Mo5C2 (C2/c), interstitial B by DFT-r2SCAN => binding energy of an extra boron atom to the host lattice 0.49 eV, change in cell volume induced by one extra boron atom 6.7 Å^3, difference in total cell magnetic moment (with minus without one interstitial B atom) 0.00 μB
CaHf15Si16 (Cm) by DFT-PBEsol => cell volume per atom 16.9 Å^3/atom
La₂AlN₃ (C2/c) by DFT-r2SCAN => theoretical density 6.26 g/cm^3, E_compound − E_competing phases -19 meV/atom, cohesive energy 5.89 eV/atom
Ni15Ti4O24 (Cm) by DFT-r2SCAN => cell volume per atom 10.0 Å^3/atom
LiN₂ (P6₃/mmc) by DFT-r2SCAN => shear modulus G 36 GPa, elastic modulus (E) 90 GPa
Ge₂N₃H (Cmc2₁) by DFT-r2SCAN => calculated band-gap energy 3.54 eV
Ba₂Al₃Si(111) slab (Pmm2) by RPBE => O adsorption energy (RPBE) -2.099 eV
CrAl₆ (Cmcm) by revTPSS => formation energy per atom -0.05 eV/atom
matlockite-type SrClF by TDDFT on the F centre (PBE0, in an embedded cluster) => TDDFT mean energy of the F-centre absorption band 2.96 eV, F-centre excitation energy (lowest band component, TD-DFT) 2.77 eV, F-centre absorption band splitting by time-dependent density functional theory 0.58 eV
LaPd2Al10 (Fmmm), interstitial C by DFT-r2SCAN => binding energy of an extra carbon atom to the host lattice -0.35 eV, change in cell volume induced by one extra carbon atom 4.7 Å^3, difference in total cell magnetic moment (with minus without one interstitial C atom) 0.00 μB
ilmenite-type MgSnO₃ (R-3) by DFT-HSE06 => net magnetization 0.00 μ_B/atom
Hf₃PbC₂ (P6₃/mmc) by DFT-r2SCAN => shear modulus G 106 GPa, elastic modulus (E) 260 GPa
Cu2ZnSnS4 (I-4) by DFT-r2SCAN => calculated minimum vertical gap between the valence and conduction bands 0.48 eV
chalcopyrite AgGaTe₂(101) slab by r2SCAN+rVV10 => γ_surf 0.44 J/m2
Ni₁₂Pt₂Si₇ (P-6), neutral Vac(Pt) by DFT-PBEsol => total magnetic moment change ΔM upon vacancy formation 0.00 μB
CsKS (P4/nmm) by r2SCAN+rVV10 => cell volume per atom 35.0 Å^3/atom
Y₃SnN₂ (P6₃/mmc) by r2SCAN+rVV10 => B_0 119 GPa
MnZrO₃(10-14) slab (R-3) by DFT-r2SCAN => γ_surf 0.92 J/m2
Pt₂Ag₃ (R-3m) by r2SCAN+rVV10 => cell volume per atom 16.0 Å^3/atom
Ag2HgSnTe3S (Cm) by r2SCAN with spin-orbit coupling => r2SCAN spin splitting at the valence band maximum 222 meV, VBM k-linear spin-splitting strength (r2SCAN+SOC) 2.45 eV Å, proportion of Rashba-type spin texture at the VB edge calculated with r²SCAN 50 %, fraction of the valence-band-edge spin texture along a single axis (r2SCAN) 100 %, overall proportion of VBM spin polarization along one axis from r2SCAN 95 %
Zr₃PbC(001) slab (Pnma) by DFT-r2SCAN => work function Φ 2.99 eV
Mg₂CuZn (Cmcm) by DFT-r2SCAN => mean formation energy of a set of vacancies 0.99 eV
K₃SiTe₃ (C2/m) by DFT-r2SCAN => net magnetization 0.00 μ_B/atom
Sc₃Ni₂Si₃ (Cmcm) by DFT-r2SCAN => cell volume per atom 15.6 Å^3/atom; vs experiment: volume 15.80 Å³/atom (diffraction)